Q: What does PET-OMat-S (machine-learned potential) give for cubic Mn$_3$O$_4$Zn [P$\bar{4}$3m] (remark: not the ground state)?
A: The bulk modulus K is 109 GPa.

Q: What does WC give for trigonal O$_6$Pb$_2$Ti [P$\bar{3}$1m]?
A: The bulk modulus K is 158 GPa.

Q: What does PET-OMAD-S (machine-learned potential) give for CsKMgSe2 [I-4m2]?
A: The bulk modulus K is 15 GPa.

Q: What does PET-OMAD-S (machine-learned potential) give for cubic AlLaMgY [F$\bar{4}$3m]?
A: The bulk modulus K is 47 GPa.

Task: estimate the MACE-MPA-0 (machine-learned potential) result for HfGeAs [P4/nmm].
Answer: bulk modulus K 120 GPa

Q: What does HSE give for tetragonal Ag$_2$ScSi$_2$ [I4/mmm]?
A: The bulk modulus K is 108 GPa.

Task: estimate the HSE result for TiVGe [P4/nmm].
Answer: bulk modulus K 170 GPa

Q: What does PET-OMat-S (machine-learned potential) give for Nb4InGeN2 [P-6m2]?
A: The bulk modulus K is 160 GPa.

Q: What does DFT-LDA give for tetragonal As$_2$CuGa$_3$Se$_2$ [P$\bar{4}$m2]?
A: The bulk modulus K is 74 GPa.

Task: estimate the HSE result for rhombohedral La$_2$NaNbO$_6$ [R3].
Answer: bulk modulus K 67 GPa

Q: What does MACE-MPA-0 (machine-learned potential) give for V4FeCo5Al2 [I4/mmm] (remark: doubtful: it relaxed to a cell whose proportions differ from the given one's by over 8%)?
A: The bulk modulus K is 190 GPa.

Q: What does PET-MAD-S 1.6 (machine-learned potential) give for monoclinic ordered Sr$_{0.5}$Ba$_{0.5}$O$_2$ [C2/m]?
A: The bulk modulus K is 78 GPa.

Task: estimate the PET-OMat-S (machine-learned potential) result for trigonal AsO$_6$SnV [P312] (remark: not the ground state).
Answer: bulk modulus K 168 GPa

Q: What does SevenNet-0 (machine-learned potential) give for rhombohedral Co$_2$LaMn [R$\bar{3}$m]?
A: The bulk modulus K is 92 GPa.

Q: What does MACE-MPA-0 (machine-learned potential) give for ZrAu2Zn [P4/mmm]?
A: The bulk modulus K is 119 GPa.

Measurements on Ga2S3 (Cc) find a bulk modulus of 47 GPa (powder, high-pressure X-ray diffraction).
Task: estimate the GGA-PBEsol result for monoclinic gallium(III) sulfide [Cc].
Answer: bulk modulus K 36 GPa

Task: estimate the GGA-PBEsol result for PdInSn [P63mc].
Answer: bulk modulus K 76 GPa

Q: What does PET-OMat-S (machine-learned potential) give for tetragonal HfInPtRh [I$\bar{4}$m2]?
A: The bulk modulus K is 170 GPa.

Q: What does PET-MAD-S 1.6 (machine-learned potential) give for tetragonal La$_2$N$_2$Zn [I4/mmm]?
A: The bulk modulus K is 108 GPa.

Task: estimate the HSE result for hexagonal AlBiCu [P6$_3$mc].
Answer: bulk modulus K 60 GPa

Q: What does PET-OMAD-S+D3(BJ) (machine-learned potential) give for Ga6Se5S [P3m1]?
A: The bulk modulus K is 39 GPa.

Q: What does GGA-PBEsol give for Ta2AlSn3 [Fmm2]?
A: The bulk modulus K is 92 GPa.

Task: estimate the DFT-LDA result for trigonal Si$_5$Sn [P3m1].
Answer: bulk modulus K 83 GPa

As measured, Mg2GeO4 (phase not stated) has a bulk modulus of 179 GPa.
Task: estimate the SevenNet-0 (machine-learned potential) result for tetragonal Mg$_2$GeO$_4$ (magnesium orthogermanate) [I$\bar{4}$2d].
Answer: bulk modulus K 91 GPa

Q: What does PET-OMat-S (machine-learned potential) give for triclinic Ba$_4$S$_7$SeSn$_2$ [P1]?
A: The bulk modulus K is 24 GPa.

Q: What does r²SCAN give for orthorhombic Ag$_2$PbS$_3$ [Cmc2$_1$]?
A: The bulk modulus K is 52 GPa.

Q: What does PET-OMAD-S (machine-learned potential) give for monoclinic K$_2$Mg$_2$PSb [P2$_1$/m] (periodic 2/2 multilayer)?
A: The bulk modulus K is 25 GPa.

Q: What does PET-OMAD-S (machine-learned potential) give for trigonal N$_4$Ta$_2$TiW [P3m1]?
A: The bulk modulus K is 308 GPa.

Task: estimate the MACE-MPA-0 (machine-learned potential) result for tetragonal Bi$_2$CsHg$_2$Rb [P4mm].
Answer: bulk modulus K 13 GPa

Task: estimate the MACE-MPA-0 (machine-learned potential) result for tetragonal InLaSc$_2$ [P4/mmm].
Answer: bulk modulus K 43 GPa

Q: What does PET-MAD-S 1.6+D3(BJ) (machine-learned potential) give for CdHg2Zn3Se6 [P3m1]?
A: The bulk modulus K is 55 GPa.

Q: What does optPBE-vdW give for Cs6OTe2 [P-3m1]?
A: The bulk modulus K is 14 GPa.